Crystal, Symmetry, Functional, Bulk modulus [GPa], observed
Ca3ZnAl2Si3, P-62m, r2SCAN, 61, -
arsenic monosulfide (As4S4), I-42m, r2SCAN+rVV10, 11, "As4S4 (P21/c): bulk modulus 10.5 GPa (single crystal, hydrostatic single-crystal X-ray diffraction to 5.4 GPa)"